Simulation summary

According to r2SCAN, NbZrN2 (Imma, #74) (uniaxial strain ε = +0.5% along [100]) has a maximum first-shell bond length around niobium of 2.252 Å and a mean transverse strain ε_trans of -0.158 %.
At the PBEsol level, AlBaGeH (P3m1, #156) (uniaxially strained by -2.25% along [0001], zero transverse strain) (remark: doubtful) shows an ε(0) of 20.5.
According to PBEsol, Au2SrO4 (I41/a, #88) (remark: doubtful: it includes the strain energy of another functional's geometry) has an enthalpy of formation of -1.20 eV per atom.
At the LDA level, HfGe2SiO8 (Pmmm, #47) shows a volume per atom of 9.7 Å³/atom.
At the PBEsol level, B2 CuPd (Pm-3m) (remark: doubtful) shows a D(E) averaged from about 0.2 eV below to about 0.2 eV above E_F of 0.713 states/eV per atom.
At the PBE level, Co6FeMn (P4/mmm, #123) shows an enthalpy of formation of 0.05 eV per atom.
According to PW91, CuPt-ordered Ga2PAs (R3m, #160) has a volume per atom of 22.5 Å³/atom.
At the PBEsol level, WZrK2O6 (P4/mmm, #123) (-2.4% biaxial strain parallel to (100)) shows a lattice constant c of 7.956 Å, a mass density of 5.893 g/cm3, an average nearest-neighbor distance of 2.097 Å, a shortest O–neighbor distance in the first coordination shell of 1.846 Å, a maximum first-shell bond length around oxygen of 2.027 Å and a (100) out-of-plane strain of 0.849 %.
At the PBE level, NbTaSc2N4 (P3m1, #156) (+2.4% equibiaxial strain in (11-20), other strain components zero) shows a D(E) averaged from about 0.4 eV below to about 0.4 eV above E_F of 0.141 states/eV per atom and a ⟨σ_∥⟩ (tension positive) of 13.69 GPa.
According to PBE, Mn5HfO6 (P-6, #174) (remark: not the ground state) has a D(E) averaged from about 0.4 eV below to about 0.4 eV above E_F of 0.610 states/eV per atom, a DOS spin polarization near E_F of 14.70 % and a highest spin magnetic moment among all atomic sites of 4.319 Bohr magnetons.
According to RPBE, zinc-blende AlSb (+2.4% biaxial strain parallel to (111)) has an average electron effective mass of 0.17 m0. When unstrained AlSb (zincblende, F-43m) is measured, the electron mass is 0.4 m_e.
According to PBEsol, zinc-blende CuCl (F-43m) (started as R3m) has a volume per atom of 18.6 Å³/atom. When it is measured, the volume is 19.90 Å³/atom (diffraction).
According to PET-OMat-S (machine-learned potential), SnMgAu2Y2 (P3m1, #156) has a volume per atom of 23.9 Å³/atom.
According to GFN1-xTB (tight binding), MoWSe4 (P-6m2, #187) (remark: doubtful: it relaxed to a cell whose proportions differ from the given one's by over 8%) has a volume per atom of 19.3 Å³/atom.
According to HSE06, NbLiO3 (P21/c, #14) (uniaxial strain ε = -0.75% along [100]) has a theoretical band gap of 4.89 eV. In experiments on unstrained NbLiO3 (R3c), the band gap is 4.0 eV (approximate value).
At the PBE level, Al2Ga2P3As (Amm2, #38) (uniaxial strain ε = +1.2% along [010]) shows a strain energy per atom of 1.111 meV per atom and an axial stress under uniaxial loading (tensile positive) of 1.430 GPa.
At the LDA level, Ga2STe2 (R3m, #160) shows a theoretical band gap of 0.00 eV.
At the PET-OMat-S (machine-learned potential) level, ZnSr2P2 (Ibam, #72) shows a bulk elastic modulus of 48 GPa.
According to rVV10, InB5N5Sb (P3m1, #156) has an enthalpy of formation of -0.11 eV per atom.
According to PBE, VScPSb (P63mc, #186) (+1.12% [0001]/[11-20] shear strain) has an average nearest-neighbor distance of 2.513 Å, a shortest V–neighbor distance in the first coordination shell of 2.378 Å and a maximum first-shell bond length around vanadium of 2.391 Å.
According to r2SCAN, ZrLi2SO6 (R3, #146) has a mass density of 4.221 g/cm3, an average nearest-neighbor distance of 1.770 Å, a cell length a of 4.943 Å, a lattice constant c of 13.01 Å and an average of the 6 shortest interatomic distances from the S site of 1.670 Å.
At the r2SCAN level, Co3Sn2 (R-3m) (+1.5% biaxial strain in the (0001) plane) shows a total magnetic moment per atom of 0.85 μB/atom.
According to PET-MAD-S 1.6 (machine-learned potential), Ca4SbNbS8 (C2/m, #12) has a volume per atom of 24.5 Å³/atom.
According to PBE+D3(BJ), alpha-AuSe (starting from C2/m structure 2) has a mass density of 9.952 g/cm3, an average nearest-neighbor distance of 2.475 Å, a cell length a of 11.79 Å, a lattice parameter b of 3.794 Å, a lattice constant c of 8.388 Å and a β angle of the conventional unit cell of 100.9 deg.
At the PBEsol+U level, 4H-ZnS (P63mc, #186) shows an average electron effective mass of 0.18 m0. Experiment gives ZnS (F-43m) an electron mass of 0.2 m_e (infrared cyclotron resonance in pulsed fields).
At the PBEsol level, Cd3PBi (P3m1) (at 2 GPa) shows a cell length a of 4.289 Å, a lattice constant c of 7.396 Å, a mass density of 8.135 g/cm3, an average nearest-neighbor distance of 2.750 Å and an average of the 7 shortest interatomic distances from the Bi site of 3.035 Å.
According to PBEsol, LiNaBr2 (P4/mmm, #123) has a theoretical band gap of 4.36 eV.
At the PBEsol level, HfTe (P-6m2, #187) (remark: without LO-TO splitting) shows a highest Γ-point phonon frequency of 187 cm^-1.
At the PBEsol level, InTe (Pm-3m, #221) (remark: doubtful) shows a D(E) averaged from about 0.2 eV below to about 0.2 eV above E_F of 0.561 states/eV per atom and an E − E(I4/mcm) of 155.1 meV per atom.
According to CHGNet 0.3.0+D3(BJ) (machine-learned potential), TiGeO4 (P-421m, #113) (-0.75% biaxial strain parallel to (001)) has a strain energy per atom of 1.066 meV per atom and a ⟨σ_∥⟩ (tension positive) of -2.307 GPa.
According to SevenNet-0 (machine-learned potential), SnHfSiGeO8 (I-4m2, #119) has a minimum optical phonon frequency ω_min at the Γ point (imaginary modes negative) of 122.3 cm^-1.
At the PBE+U level, MnV3Sr6O14 (Amm2, #38) shows a highest spin magnetic moment among all atomic sites of 3.800 Bohr magnetons.